Computed values

r2SCAN+SOC run on monoclinic Pt1 S1 Se1 [Pm], nanosheet, 2 layers finished: calculated min. direct gap = 1.204 eV
r2SCAN run on tetragonal barium zinc selenide BaZnSe₂ [P4₂/m], (101) slab, 8.5 Å film finished: calculated min. direct gap = 2.715 eV
HSE06 run on cubic intermetallic TiFeCoGa [F4̄3m] finished: calculated min. direct gap = 1.043 eV
HISS run on orthorhombic La1 N2 O1 Ta1 [Pbcm], (010) slab, 5.6 Å film finished: calculated min. direct gap = 3.798 eV [experimental value: bulk La1 N2 O1 Ta1 (alloy, Imma): band gap = 2.0 eV (optical measurement)]